TaScB$_2$ in No. 31, uniaxial strain ε = +1.5% along [010] / PET-MAD-S 1.6 (machine-learned potential) / volume per atom: 12.1 Å³/atom
La2AuO4 in I4/mmm / WC / volume per atom: 15.1 Å³/atom
D022 Al$_3$Ta / DFT (PBE) / volume per atom: 16.0 Å³/atom; vs expt.: volume 15.75 Å³/atom (293 K, diffraction)
NiFeB$_2$ in No. 26 / DFT (PBEsol) / volume per atom: 7.7 Å³/atom
InLiO$_2$ in No. 123, under 10 GPa pressure / vdW-DF2 / volume per atom: 10.7 Å³/atom
ZnHgSeTe in Pmm2 / PET-OMAD-S (machine-learned potential) / volume per atom: 28.2 Å³/atom
SnPbSSe in No. 25, uniaxial strain ε = -3% along [001] / DFT (PBEsol) / volume per atom: 26.1 Å³/atom
zincochromite (Cr$_2$ZnO$_4$), (001)-plane biaxial strain: +1.2% / rigid-ion Morse (force field) (remark: not the ground state) / volume per atom: 10.5 Å³/atom; vs expt.: unstrained Cr2ZnO4 (Fd-3m): volume 10.32 Å³/atom (298 K, diffraction)
TaTiBa$_2$O$_6$ in No. 123, (100)-plane biaxial strain: -1% / DFT (PBE) / volume per atom: 13.3 Å³/atom
AlBNSb in No. 25 / PBE+D3(BJ) / volume per atom: 15.6 Å³/atom
WZrTe$_8$ in No. 89 / DFT (PBEsol) / volume per atom: 28.9 Å³/atom
NiFeMn$_2$ in No. 123, (100)-plane biaxial strain: +1.5% / PET-MAD-S 1.6 (machine-learned potential) / volume per atom: 10.4 Å³/atom
HfTi3O8 in Cmmm, +0.75% biaxial strain in the (010) plane / DFT (PBE) / volume per atom: 11.3 Å³/atom
PbSiP$_2$ in No. 156, under 2 GPa pressure / r2SCAN+rVV10 / volume per atom: 24.5 Å³/atom
BiMg$_2$ in No. 191 / DFT-LDA / volume per atom: 25.5 Å³/atom
CuCd$_2$O$_3$ in No. 71 / DFT (PBEsol) / volume per atom: 12.0 Å³/atom